Simulation summary

crystal; symmetry; theory; remark; maximum spin magnetic moment on a single atom [Bohr magnetons]; experiment
SrCrMn2F8; Cmmm; HISS; not the ground state; 4.480; -
PtSnV2S7Te; Cm; HSE06; -; 1.583; -
pyrochlore Mn2Sc2O7; -; TM; -; 2.774; -
InCu4Gd; F-43m; BEEF-vdW; -; 6.754; ordered moment 6.9 μB (for Gd, 2 K, hot-neutron powder diffraction)